Calculated properties

DFT-r2SCAN predicts that InCsO2 (I-42d, #122) has a mean atomic volume of 21.0 Å³ per atom.
DFT-r2SCAN predicts that NaZr4(CN2)2N4 (P-6m2) has a mean atomic volume of 12.8 Å³ per atom.
DFT-r2SCAN gives MgZnAlO5B (P2/m, #10) a mean atomic volume of 9.1 Å³ per atom.
r²SCAN+rVV10 predicts that NaHTeOF6 (P1, #1) has a mean atomic volume of 14.0 Å³ per atom.
DFT-r2SCAN predicts that Sn2Ta2TiC2 (P-3m1, #164) has a mean atomic volume of 16.6 Å³ per atom.
DFT-r2SCAN gives TcP (Pnma, #62) a mean atomic volume of 13.5 Å³ per atom.
DFT-r2SCAN predicts that InIrYb (Pnma, #62) has a mean atomic volume of 21.1 Å³ per atom.
DFT-r2SCAN predicts that Al5Cu2Mn9 (P4/mmm, #123) has a mean atomic volume of 13.6 Å³ per atom.
DFT-PBEsol predicts that ZrUN2 (R-3m, #166) has a mean atomic volume of 12.8 Å³ per atom.
r²SCAN+rVV10 predicts that BiNaTeS (P4/nmm, #129) has a mean atomic volume of 29.0 Å³ per atom.
DFT-PBEsol gives hexagonal zirconium monoxide a mean atomic volume of 12.6 Å³ per atom. In experiments on ZrO (Fm-3m), the volume is 12.33 Å³/atom (diffraction).
DFT-r2SCAN gives CoYC2 (P41, #76) a mean atomic volume of 12.0 Å³ per atom.
r²SCAN+rVV10 predicts that Ga4La3Ca (Pmmn, #59) has a mean atomic volume of 27.1 Å³ per atom.
r²SCAN+rVV10 gives Ge5NbOF15 (P1, #1) a mean atomic volume of 13.7 Å³ per atom.
r²SCAN+rVV10 gives KGaS2 (potassium thiogallate) (I-42d, #122) a mean atomic volume of 24.6 Å³ per atom.
r²SCAN+rVV10 predicts that CdSrS2 (R-3m, #166) has a mean atomic volume of 23.3 Å³ per atom.
DFT-r2SCAN gives Fe2P (diiron phosphide) (P-62m, #189) a mean atomic volume of 10.9 Å³ per atom. Measurements on Fe2P (P-62m) find a volume of 10.77 Å³/atom (diffraction).
DFT-PBEsol gives Na3SbO4 (sodium orthoantimonate) (P2/c, #13) a mean atomic volume of 12.3 Å³ per atom. Measurements on it find a volume of 12.21 Å³/atom (diffraction).
DFT-r2SCAN gives ZnIrOsV (R-3m, #166) a mean atomic volume of 13.5 Å³ per atom.
DFT-r2SCAN predicts that V-phase AlSc2Si2 has a mean atomic volume of 17.3 Å³ per atom.
DFT-HSE06 gives Sc3AlO6 (R3) a mean atomic volume of 10.8 Å³ per atom.
DFT-r2SCAN gives Na2BaCuGaSi3 (Pmn21) a mean atomic volume of 23.5 Å³ per atom.
DFT-r2SCAN predicts that Ti3Au3C2 (P63/mmc) has a mean atomic volume of 14.0 Å³ per atom.
r²SCAN+U gives K7Mo3O13 (Cmc21) a mean atomic volume of 22.4 Å³ per atom.